## ScMo5 (C2/m)
r2SCAN results
volume: 16.2 Å³/atom

## C25H34O3 (P1)
r2SCAN+rVV10 results
volume: 8.2 Å³/atom

## In3Cu8Y (R3m)
r2SCAN results
volume: 15.1 Å³/atom

## Co2TaMg (Fm-3m)
r2SCAN results
volume: 13.7 Å³/atom

## In2ZnCl8 (C2/m)
r2SCAN+rVV10 results
volume: 24.8 Å³/atom

## Sr2La2Mn4O11 (I4/mmm)
r2SCAN+U results
volume: 12.4 Å³/atom

## CdSrCsF6 (Imma)
r2SCAN results
volume: 18.9 Å³/atom

## Mg4RhGe (C2/c)
r2SCAN results
volume: 20.6 Å³/atom

## Al7Au3Tb (R-3c)
r2SCAN results
volume: 17.9 Å³/atom
measured: volume = 17.75 Å³/atom (diffraction)

## AgBSe2 (Cc)
r2SCAN results
volume: 23.3 Å³/atom

## ReSr2NaO6 (P21/c)
r2SCAN results
volume: 13.5 Å³/atom

## Ni2MgO3 (P-3m1)
r2SCAN+U results
volume: 9.2 Å³/atom